First-principles data

Q: What does MACE-MPA-0 (machine-learned potential) give for Mo2CoNiSi2 [R-3m, #166] (remark: doubtful: it relaxed to a cell whose proportions differ from the given one's by over 8%)?
A: The V/N is 14.3 A^3/atom.

Task: estimate the DFT (PBEsol) result for LiBaP [P-62m, #189] (+2.4% (0001) biaxial strain, out-of-plane dimension fixed).
Answer: lowest ω_opt(Γ) (< 0 if imaginary) 65.01 1/cm

Q: What does Stillinger-Weber (force field) give for HgZn4S3Se2 [Cm] (+1% biaxial strain in the (0001) plane)?
A: The strain energy E_s is 1.522 meV per atom and the mean in-plane normal stress in the tension-positive convention is 1.150 GPa.

Q: What does PET-OMAD-S (machine-learned potential) give for MnP-type tungsten monophosphide [Pnma, #62] (+2.25% isotropic strain within the (001) plane)?
A: The V/N is 14.7 A^3/atom.
Experiment gives unstrained WP (Pnma) a volume of 14.39 Å³/atom (diffraction).

Task: estimate the PET-OMat-S (machine-learned potential) result for RuGe [Pm-3m] (-2.4% uniaxial strain along [001]) (remark: without LO-TO splitting).
Answer: highest optical phonon frequency at Γ 167 1/cm

Q: What does MS2 give for ferrous oxide [I-4m2, #119] (at 6 GPa)?
A: The total magnetic moment per atom is 0.00 μB per atom.

Q: What does r2SCAN meta-GGA give for RbNaH2 [P4/mmm, #123]?
A: The reciprocal of the direction-averaged inverse hole effective mass is 0.940 m₀.

Task: estimate the rev-vdW-DF2 result for GeScSbTe4 [R3m, #160].
Answer: formation energy -0.50 eV per atom

Q: What does DFT (PBE) give for β-tellurium(VI) oxide (at 15 GPa)?
A: The lowest ω_opt(Γ) (< 0 if imaginary) is 203.5 1/cm.

Q: What does DFT (PBE) give for Mn3Fe3Sn2 [P-6m2, #187] (+1% isotropic strain within the (0001) plane)?
A: The total magnetic moment per atom is 1.39 μB per atom.

Task: estimate the DFT (PBE) result for La2Mn5C4 [Fmmm, #69].
Answer: total magnetic moment per atom 0.43 μB per atom

Task: estimate the DFT-LDA result for AlBNSb [P-6m2, #187].
Answer: formation energy 0.22 eV per atom

Q: What does DFT (PBE) give for zirconium titanate [C2/m, #12] (-1.5% (001) biaxial strain, out-of-plane dimension fixed)?
A: The ⟨d_NN⟩ is 1.965 Å, the minimum first-shell distance around Ti is 1.932 Å and the maximum first-shell Ti–neighbour separation r_max is 1.992 Å.

Q: What does DFT (PBEsol) give for CuAl [Pm-3m, #221]?
A: The crystallographic density D_x is 5.847 g/cm³, the ⟨d_NN⟩ is 2.556 Å, the lattice constant a is 2.951 Å and the mean distance d_avg of the 8 nearest atoms from the Cu site is 2.556 Å.
As measured, CuAl (body-centered orthorhombic) has a density of 5.13 g/cm³.

Q: What does rev-vdW-DF2 give for phosphorus(III) iodide [R-3, #148] (at 4 GPa)?
A: The average electron effective mass is 0.29 m₀.

Task: estimate the PET-OMat-S (machine-learned potential) result for MoGeSi [I4mm, #107].
Answer: polycrystalline shear modulus in the Voigt-Reuss-Hill approximation 140.3 GPa, polycrystalline Young's modulus (Hill) 332.1 GPa, elastic tensor component C11 324.8 GPa, elastic tensor component C12 113.2 GPa, elastic tensor component C13 80.98 GPa and elastic tensor component C33 373.2 GPa

Q: What does DFT (PBEsol) give for a two-dimensional crystal of PtSSe (remark: doubtful)?
A: The ionization potential (IP) is 6.31 eV.

Task: estimate the DFT (PBE) result for indium(III) antimonide [Pmmn, #59] (under uniaxial strain of -1.5% in the [100] direction).
Answer: lattice constant a 5.540 Å, b 6.141 Å, c 3.311 Å, crystallographic density D_x 6.974 g/cm³, ⟨d_NN⟩ 3.071 Å and minimum first-shell distance around Sb 3.071 Å
Experimentally, unstrained InSb (F-43m) has a density of 5.775 g/cm³ (298 K).

Task: estimate the PW91 result for NbP [F-43m] (remark: doubtful: it includes the strain energy of another functional's geometry).
Answer: total energy with respect to the I41md structure 909.1 meV per atom

Q: What does PET-OMat-S (machine-learned potential) give for L10 PtPd [P4/mmm] (+0.75% biaxial strain in the (001) plane)?
A: The strain energy E_s is 0.844 meV per atom and the mean in-plane normal stress in the tension-positive convention is 1.159 GPa.

Task: estimate the DFT (PBEsol) result for In3GaP4 [Pmm2, #25] (-1.5% isotropic strain within the (001) plane).
Answer: reciprocal of the direction-averaged inverse hole effective mass 0.143 m₀, strain energy E_s 3.493 meV per atom and mean in-plane normal stress in the tension-positive convention -1.550 GPa

Task: estimate the vdW-DF-cx result for D022 hafnium trialuminide.
Answer: V/N 17.2 A^3/atom

Task: estimate the DFT (PBEsol) result for HfTa2Nb2N5 [I4mm, #107] (+0.8% isotropic strain within the (001) plane).
Answer: lattice strain Δd/d_0 of the (001) planes -0.385 %

Task: estimate the PET-OMAD-S (machine-learned potential) result for ScNbTe3 [R-3, #148].
Answer: formation energy -0.75 eV per atom

Q: What does GFN1-xTB (tight binding) give for In2Ga3AlP6 [Cm, #8] (+1.6% isotropic strain within the (100) plane)?
A: The strain energy E_s is 4.984 meV per atom and the mean in-plane normal stress in the tension-positive convention is 2.114 GPa.

Q: What does DFT (PBE) give for Pb2FeNbO6 [P4/mmm, #123] (remark: doubtful)?
A: The V/N is 13.2 A^3/atom.

Task: estimate the DFT (PBEsol) result for a two-dimensional crystal of HfSeTe (in-plane ε_xx = ε_yy = +3%) (remark: doubtful).
Answer: strain energy E_s 14.64 meV per atom

Task: estimate the DFT (PBEsol) result for AgLuS2 [R-3m] (on the lattice of KLuS2).
Answer: lowest ω_opt(Γ) (< 0 if imaginary) -64.32 1/cm, relative permittivity ε_r (electronic contribution, averaged over directions) 7.452 and static refractive index n(0) averaged over directions 2.730

Q: What does MACE-MPA-0 (machine-learned potential) give for Ba2ZrPbO6 [P4/mmm, #123]?
A: The lowest ω_opt(Γ) (< 0 if imaginary) is 62.80 1/cm.

Task: estimate the r2SCAN meta-GGA result for CsBaI3 [Pnma, #62] (under uniaxial strain of -2.25% in the [001] direction).
Answer: reciprocal of the direction-averaged inverse hole effective mass 1.129 m₀, strain energy E_s 0.625 meV per atom and stress along the uniaxial loading direction (positive for tension) -0.157 GPa

Task: estimate the PBE+D3(BJ) result for As2Si3O9 [P6_3/m, #176].
Answer: average electron effective mass 1.61 m₀

Task: estimate the vdW-DF2 result for scandium orthoaluminate [C2/m, #12] (+1.5% (001) biaxial strain, out-of-plane dimension fixed).
Answer: calculated minimum direct band gap 4.128 eV